First-principles data

MgPbF₆ (P4/mmm) (at 1.5 GPa) was studied in DFT-r2SCAN, where its density of states within about 0.2 eV of the Fermi energy equals 0.294 states/eV per atom.
Within r²SCAN+rVV10, SnReTe₄ (P-6m2) is found to have a density of states within about 0.2 eV of the Fermi energy of 0.624 states/eV per atom.
As measured, unstrained Sr2MnWO6 (P21/c) has an ordered moment of 4.54 μB (for Mn, 2.4 K, neutron powder diffraction). Sr₂MnWO₆ (Fm-3m) (on the lattice of Sr2CuWO6) was studied in DFT-PBEsol, where its density of states within about 0.2 eV of the Fermi energy equals 0.312 states/eV per atom, its spin polarization near the Fermi level equals 19.64 % and its highest spin magnetic moment among all atomic sites equals 3.498 μ_B.
SbFeCTe (Pmn2₁) was studied in DFT-PBEsol, where its density of states within about 0.2 eV of the Fermi energy equals 0.658 states/eV per atom and its highest spin magnetic moment among all atomic sites equals 1.589 μ_B.
CrCS (Pmn2₁) (-1.5% uniaxial strain along [001], other dimensions held) was studied in DFT-r2SCAN, where its density of states within about 0.2 eV of the Fermi energy equals 0.575 states/eV per atom.
Within WC, copper (I4/mmm) is found to have a density of states within about 0.2 eV of the Fermi energy of 0.307 states/eV per atom and an average electron speed at the Fermi level of 10.80 10⁵ m/s.
Within DFT-PBE, TaGe2 (P6222) (-4.5% biaxial strain in the (10-10) plane) is found to have a density of states within about 0.2 eV of the Fermi energy of 0.333 states/eV per atom, a strain-induced change in total energy of 86.90 meV atom⁻¹ and a ⟨σ∥⟩ (tension positive) of -19.93 GPa.
Within DFT-PBEsol, TaRuP2 (Pmm2) is found to have a density of states within about 0.2 eV of the Fermi energy of 0.469 states/eV per atom and an average electron speed at the Fermi level of 4.201 10⁵ m/s.
TaNb₃C₂N₂ (Pm) was studied in DFT-PBEsol, where its density of states within about 0.2 eV of the Fermi energy equals 0.503 states/eV per atom.
Within DFT-PBE, alpha-magnesium metal (-3.6% biaxial strain in the (11-20) plane, other dimensions held) (remark: doubtful) is found to have a density of states within about 0.2 eV of the Fermi energy of 0.357 states/eV per atom.
Within DFT-PBE, β-lithium aluminide is found to have a density of states within about 0.2 eV of the Fermi energy of 0.178 states/eV per atom and an average electron speed at the Fermi level of 5.522 10⁵ m/s.
Within DFT-PBE, Co2GaAl (P4/mmm) (+3% uniaxial strain along [110]) is found to have a density of states within about 0.2 eV of the Fermi energy of 0.579 states/eV per atom, an average electron speed at the Fermi level of 2.355 10⁵ m/s, a strain-induced change in total energy of 8.018 meV atom⁻¹ and an applied uniaxial stress (σ > 0 for tension) of 7.145 GPa.
Within WC, PtPdSi₂ (P2₁/m) is found to have a density of states within about 0.2 eV of the Fermi energy of 0.237 states/eV per atom.
Within DFT (LDA), SnSi₂CGe₂ (Imm2) (+2% biaxial strain in the (001) plane) (remark: doubtful: the k-mesh, or the interpolation on it, may be too coarse) is found to have a density of states within about 0.2 eV of the Fermi energy of 0.213 states/eV per atom.
Measurements on As (R-3m) find a Young's modulus of 75.8 GPa. orthorhombic arsenic was studied in PBE+D3(BJ), where its density of states within about 0.2 eV of the Fermi energy equals 0.085 states/eV per atom, its isotropic shear modulus μ (Hill approximation) equals 21.25 GPa, its Young's modulus E in the Hill approximation equals 53.68 GPa and its Poisson's ratio (Voigt–Reuss–Hill average) equals 0.263.
NaPbAs (P4/nmm) was studied in RPBE, where its density of states within about 0.2 eV of the Fermi energy equals 0.326 states/eV per atom.